First-principles data

crystal  symmetry  system  functional  remark  result  observed
monoclinic In3AlAg4Te8  C2  -  GGA-PBE  -  energy of formation -0.30 eV/atom  -
orthorhombic Fe3Mn  Cmmm  -  GGA-PBE  -  energy of formation 0.04 eV/atom  -
bcc Fe (001)  -  11.3-Å-thick slab  RPBE  -  density of states within about 0.2 eV of the Fermi level 0.954 states/eV per atom; spin polarisation near the Fermi level -20.99 %; largest spin moment on one atom 3.130 μB  -
cubic AlAs  -  -  HSE  -  calculated band gap 2.15 eV  band gap = 2.13 eV (indirect)
monoclinic Pb2Na3  C2/m  -  DFT-LDA  -  lattice constant a 15.21 Å; lattice constant b 5.290 Å; lattice constant c 3.549 Å; density 5.620 g/cm³; mean distance to the nearest neighbour 3.256 Å; β of the conventional cell 90.13 °  -
rhombohedral PbSrF4  R-3m  -  PET-MAD-S 1.6+D3(BJ) (machine-learned potential)  -  volume 16.6 Å³/atom  -
MgO  Fm-3m  (110) surface, 17.9 Å film  PBE0@PBE  -  calculated band gap 4.47 eV  bulk MgO (NaCl type, Fm-3m): band gap = 8.0 eV
tetragonal Cr2MgO4  I41/amd  -  GGA-PBE  -  largest spin moment on one atom 3.011 μB  ordered moment = 1.63 μB (for Cr, neutron powder diffraction)
BiAs  -  film, in (100) orientation,, t ≈ 11 Å, outermost As atoms replaced with Sb  GGA-PBE  doubtful  density of states within about 0.2 eV of the Fermi level 0.114 states/eV per atom  -
trigonal WNbCN  P3m1  -  DFT-LDA  -  density of states within about 0.2 eV of the Fermi level 0.155 states/eV per atom; mean Fermi velocity 3.372 10⁵ m/s  -
hexagonal InAg (11-20)  P-6m2  4.8-Å-thick slab  GGA-PBEsol  -  calculated band gap 0.00 eV  -
rhombohedral GaTe  R3m  isolated sheet, N = 4 layers  HSE06@PBE  doubtful  ionization energy 4.85 eV  GaTe (C2/m): ionisation energy = 4.95 eV
tetragonal Ta4CN2  I4/mmm  -  LDA (VWN)  -  density of states within about 0.4 eV of the Fermi level 0.429 states/eV per atom  -
rhombohedral SbFeO3  R3c  -  B3LYP  -  calculated widest gap near the Fermi level 3.193 eV; calculated gap between filled and empty levels 3.193 eV; largest spin moment on one atom 4.026 μB  -
orthorhombic ordered Zn0.75Cd0.25P2  C222  -  PET-OMAD-S (machine-learned potential)  -  transverse speed of sound in a polycrystal 2.846 km/s; elastic Debye temperature 353.6 K  -
WMo2S6  -  neutral W-on-Mo antisite in a sheet, 36-atom cell  HSE  -  ionization energy 6.27 eV  -
monoclinic Bi4SeS3I4  Pm  -  AM05  doubtful: it relaxed to a cell whose proportions differ from the given one's by over 8%  hole mass (harmonic mean over directions) 0.774 m_e; energy of mixing from BiSI and BiSeI in the Pnma structure 1.162 meV/atom  -
monoclinic GaIn4P2Sb3  Cm  -  GGA-PBEsol  -  volume 29.4 Å³/atom  -
cubic In3La (111)  Pm-3m  13.9-Å-thick slab  GGA-PBE  -  density of states within about 0.2 eV of the Fermi level 0.575 states/eV per atom  -
δ-SnAu  P63/mmc  neutral Sn vacancy, 32 atoms per supercell  GGA-PBE  -  density of states within about 0.4 eV of the Fermi level 0.387 states/eV per atom  -
tetragonal TiLiO2 (110)  P4/mmm  4.2-Å-thick slab  GGA-PBE  -  work function 2.15 eV  -
monoclinic Co4Ir (100)  C2/m  10.9-Å-thick slab  GGA-PBE  -  net moment 1.43 μB/atom  -
rhombohedral AlScY2O6  R-3  -  GGA-PBE  -  energy of formation -3.39 eV/atom  -
Si2CN4  Aea2  (100) surface, 11.1 Å film  PET-MAD-S 1.6+D3(BJ) (machine-learned potential)  -  surface energy 1.51 J/m2  -